B3 AlP by PBEsol -> single-crystal elastic constant C33 128 GPa, single-crystal elastic constant C44 59.4 GPa, single-crystal elastic constant C66 59.4 GPa
Ca2CuO3 (Immm) by revPBE -> single-crystal elastic constant C33 224 GPa, single-crystal elastic constant C44 95.9 GPa, single-crystal elastic constant C66 28.5 GPa
wurtzite BeO (P63mc) by rVV10 -> single-crystal elastic constant C33 468 GPa, single-crystal elastic constant C44 137 GPa, single-crystal elastic constant C66 158 GPa [measured: C33 492 GPa (bromellite), C44 153 GPa (bromellite), C66 152 GPa (single crystal)]
Ga2ZnO4 spinel by PBE0 -> single-crystal elastic constant C33 273 GPa, single-crystal elastic constant C44 121 GPa, single-crystal elastic constant C66 121 GPa
sphalerite-type CdSe by r2SCAN -> single-crystal elastic constant C33 62.9 GPa, single-crystal elastic constant C44 22.5 GPa, single-crystal elastic constant C66 22.5 GPa
Cu4YBa2O8 (Cmmm, #65) by vdW-DF3-opt2 -> single-crystal elastic constant C33 189 GPa, single-crystal elastic constant C44 15.8 GPa, single-crystal elastic constant C66 55.0 GPa
half-Heusler BiPdEr by r2SCANh -> single-crystal elastic constant C33 147 GPa, single-crystal elastic constant C44 48.2 GPa, single-crystal elastic constant C66 48.2 GPa
CdSb (Pbca, #61) by LDA -> single-crystal elastic constant C33 82.8 GPa, single-crystal elastic constant C44 14.1 GPa, single-crystal elastic constant C66 23.1 GPa
NaOsO3 (Pnma) by HSEsol -> single-crystal elastic constant C33 289 GPa, single-crystal elastic constant C44 79.0 GPa, single-crystal elastic constant C66 83.5 GPa
akimotoite (MgSiO3) (R-3) by PBE+D3 -> single-crystal elastic constant C33 354 GPa, single-crystal elastic constant C44 102 GPa, single-crystal elastic constant C66 145 GPa [measured: C33 382 GPa (ilmenite, single crystal), C44 104 GPa (single crystal, Brillouin spectroscopy at room conditions), C66 152 GPa (ilmenite, single crystal)]
cubic Laves phase Cr2Nb by BLYP -> single-crystal elastic constant C33 256 GPa, single-crystal elastic constant C44 48.8 GPa, single-crystal elastic constant C66 48.8 GPa
K2MgC2O6 (R-3m, #166) by BLYP -> single-crystal elastic constant C33 45.2 GPa, single-crystal elastic constant C44 13.4 GPa, single-crystal elastic constant C66 45.7 GPa
calcite-type CdCO3 by SCAN -> single-crystal elastic constant C33 108 GPa, single-crystal elastic constant C44 35.6 GPa, single-crystal elastic constant C66 46.9 GPa
CuInTe2 (I-42d) by vdW-DF2 -> single-crystal elastic constant C33 45.9 GPa, single-crystal elastic constant C44 21.3 GPa, single-crystal elastic constant C66 21.7 GPa
AlTi2C MAX phase by r2SCAN -> single-crystal elastic constant C33 295 GPa, single-crystal elastic constant C44 119 GPa
CoP3 (Im-3, #204) by MS2 -> single-crystal elastic constant C33 338 GPa, single-crystal elastic constant C44 126 GPa, single-crystal elastic constant C66 126 GPa
V2FeO4 (Fd-3m, #227) by BLYP -> single-crystal elastic constant C33 212 GPa, single-crystal elastic constant C44 54.2 GPa, single-crystal elastic constant C66 54.2 GPa
TbPO4 (I41/amd) by r2SCAN+D3 -> single-crystal elastic constant C33 386 GPa, single-crystal elastic constant C44 76.3 GPa, single-crystal elastic constant C66 15.9 GPa
rocksalt RbCl by PBE -> single-crystal elastic constant C33 31.8 GPa, single-crystal elastic constant C44 5.3 GPa, single-crystal elastic constant C66 5.3 GPa [measured: C44 4.7 GPa (295 K)]
B2 MgY (Pm-3m, #221) by revPBE -> single-crystal elastic constant C33 52.1 GPa, single-crystal elastic constant C44 37.6 GPa, single-crystal elastic constant C66 37.6 GPa [measured: C44 39 GPa]
perovskite TiYO3 (Pnma, #62) by PBE0 -> single-crystal elastic constant C33 296 GPa, single-crystal elastic constant C44 66.6 GPa, single-crystal elastic constant C66 93.8 GPa
Ca2MgSi2O7 (P-421m) by PBEsol -> single-crystal elastic constant C33 152 GPa, single-crystal elastic constant C44 23.1 GPa, single-crystal elastic constant C66 59.1 GPa [measured: C33 151 GPa (295 K, piezoelectric resonance), C44 30 GPa (295 K, piezoelectric resonance), C66 54 GPa (295 K, piezoelectric resonance)]
half-Heusler FeNbSb by B3LYP -> single-crystal elastic constant C33 323 GPa, single-crystal elastic constant C44 63.0 GPa, single-crystal elastic constant C66 63.0 GPa
colquiriite AlCaLiF6 by revPBE+D3 -> single-crystal elastic constant C33 101 GPa, single-crystal elastic constant C44 48.0 GPa, single-crystal elastic constant C66 36.7 GPa